DFT results

SrSnS2 (R-3m) / DFT-PBEsol / ΘD (elastic) 298.6 K
Al₃PSb₂ (I4̄m2, #119), -1.5% biaxial strain in the (001) plane / DFT (LDA) / calculated Eg^dir 0.741 eV
ordered Ga₀.₅Al₀.₅O (R3̄m, #166), +1.2% uniaxial strain along [1-100] / DFT-PBEsol / density of electronic states g(E) within roughly 0.2 eV on either side of the Fermi level 0.026 states/eV per atom / E(ε) − E(0) 1.401 meV/atom / uniaxial stress (tension positive) 3.545 GPa
KAuSe2 (P4/mbm), -2% biaxial strain in the (100) plane / HISS / softest optical mode frequency at q = 0 (negative if unstable) 17.88 1/cm
ZrTiCu₂Si₄ (P4mm, #99) / DFT (LDA) / cell volume per atom 14.0 Å³ per atom
TiSi₂C₃ (P3m1, #156) / B3PW91 / calculated band gap Eg 2.37 eV
Ta₂Nb₂GeSi (P4mm, #99) / DFT-HSE06 / density of electronic states g(E) within roughly 0.2 eV on either side of the Fermi level 0.358 states/eV per atom
LaAgPt₂Al₂ (Cccm, #66) / AM05 / enthalpy of formation -0.79 eV atom⁻¹
FeCo2Ga (Fm-3m) / PBEsol+DMFT / maximum long-time d-shell magnetic moment in the paramagnetic phase 2.601 Bohr magnetons / largest instantaneous d-electron local moment 2.802 Bohr magnetons
HfTi₂Pt₄Sb₄ (I4̄2m, #121) / DFT-PBEsol / isotropic shear modulus μ (Hill approximation) 48.64 GPa / modulus of elasticity (Hill average) 130.0 GPa / elastic modulus C11 183.9 GPa / elastic modulus C12 110.1 GPa / elastic modulus C13 107.7 GPa
Cr₆Al₂GaC₃ (C2/m, #12) / PBEsol+SOC / density of electronic states g(E) within roughly 0.4 eV on either side of the Fermi level 0.884 states/eV per atom / maximum local spin moment 0.694 Bohr magnetons / largest orbital moment magnitude on any atom 0.006 Bohr magnetons
NaIn₂SbTe₂ (I4̄m2, #119) / DFT-r2SCAN / softest optical mode frequency at q = 0 (negative if unstable) 31.75 1/cm
CsYSTe (R3m, #160) / DFT-r2SCAN / electron effective mass m* 0.49 m₀
ZrTiNbN₃ (Imm2, #44) / MACE-MPA-0 (machine-learned potential) / enthalpy of formation -1.47 eV atom⁻¹
InSb / WC / cell volume per atom 34.6 Å³ per atom [measured: volume 34.12 Å³/atom (diffraction)]
Hf₂NbC₃ (P3̄m1, #164) / DFT-r2SCAN / density of electronic states g(E) within roughly 0.2 eV on either side of the Fermi level 0.247 states/eV per atom
HfCuSn (P63mc), +2% uniaxial strain along [1-100], other dimensions held / DFT-PBEsol (remark: without LO-TO splitting) / maximum zone-center phonon frequency (no LO-TO splitting) 206 1/cm
ScGa2AlN4 (P-4m2), -1% biaxial strain in the (110) plane / DFT-HSE06 / calculated Eg^dir 3.817 eV
Cu₂Hg₂Sc₂TeS₅ (P1, #1) / DFT-PBEsol / ΘD (elastic) 174.1 K
Ta₂PtAl₃ (R3̄m, #166) / PET-MAD-S 1.6 (machine-learned potential) / elastic modulus C44 106.3 GPa / Voigt-Reuss-Hill Poisson ratio ν_VRH 0.241 / longitudinal wave speed cL in a polycrystal 5.377 km/s / transverse wave speed cT in a polycrystalline solid 3.141 km/s / ΘD (elastic) 416.6 K
BaCu₂Si (P6₃/mmc, #194) / DFT-r2SCAN / cell volume per atom 21.2 Å³ per atom
PtNb₂S₄Se₂ (C2/m, #12) / BEEF-vdW / density of electronic states g(E) within roughly 0.2 eV on either side of the Fermi level 0.185 states/eV per atom
Cu2CdGeTe4 (I-42m), -1.6% uniaxial strain along [001] / DFT-HSE06 / cell volume per atom 28.8 Å³ per atom
MgCd₃Zn₂Se₆ (P3m1, #156), +2.4% biaxial strain in the (11-20) plane, other dimensions held / DFT-PBEsol / E(ε) − E(0) 10.97 meV/atom / mean in-plane stress (negative in compression) 2.698 GPa